{"compound": "Al₂O₃", "space_group": "Pnnm", "system": "pressure: 8 GPa", "method": "PBEsol", "volume per atom [Å³/atom]": 11.0, "observed": "Al2O3 (R-3c) at ambient pressure: volume 8.50 Å³/atom (diffraction)"}
{"compound": "AlB₅P₆", "space_group": "Amm2", "system": "pressure: 6 GPa", "method": "rev-vdW-DF2", "volume per atom [Å³/atom]": 14.8}
{"compound": "FeCoMn₂", "space_group": "F4̄3m", "method": "MEAM (force field)", "volume per atom [Å³/atom]": 11.7}
{"compound": "Sc₂InAlN₄", "space_group": "Cm", "method": "PBE", "volume per atom [Å³/atom]": 11.2}